Calculated properties

We ran a Pourbaix diagram (r²SCAN, with tabulated energies of ions and oxides) on Ca3Sc2Si3O12 (calcium scandium silicate) (Ia-3d, cubic) and found that its decimal logarithm of the solubility in mol/kg at an electrode potential of 1 V and pH 13 is -6.7.